Simulation summary

rev-vdW-DF2 predicts that the Hf2Ti2CN(010) surface [Cmmm] (3.8 Å thick film) has a D(E) averaged from about 0.2 eV below to about 0.2 eV above E_F of 1.093 states/eV per atom.
r²SCAN+rVV10 gives inverse spinel magnesium gallate [Imma] a computed largest E_g near the Fermi energy of 3.461 eV and a computed highest occupied to lowest unoccupied eigenvalue gap of 3.461 eV.
DFT (PBE) predicts that the neutral point defect V_Si (site 6 of 10) in SnPbSi10Ge12 [P1] (24-atom host supercell, chemical potentials taken from the elemental phases) has a defect formation enthalpy ΔH_f of 2.06 eV.
DFT (PBEsol) gives TaRu2Al [P4/mmm] (remark: without LO-TO splitting) a highest optical phonon frequency at Γ of 365 cm^-1.
DFT (PBE) predicts that the neutral point defect V_Ge (site 1 of 5) in Ge5Si7 [P3m1] (36-atom host supercell) (remark: doubtful: the moment doesn't fit the electron count, so bands are partly filled on this k-mesh) has a total magnetic moment per cell of 0.737 μ_B and a largest single-site spin moment (m_max) of 0.300 μ_B.
DFT (PBEsol) gives the neutral point defect V_Si (site 8 of 15) in ordered Ge0.0625Si0.9375 [Cm] (Si-rich case, periodic cell with 48 atoms) a defect formation enthalpy ΔH_f of 2.75 eV.
PW91 predicts that the (110) surface of PtSn4 [Ccce] (8.5 Å film) (remark: doubtful: it includes the strain energy of another functional's geometry) has a surface energy of 0.51 J m⁻².
PET-MAD-S 1.6 (machine-learned potential) gives rubidium germanium chloride (RbGeCl3) [P21/m] a volume of 31.3 A^3/atom. When it is measured, the volume is 30.86 Å³/atom (diffraction).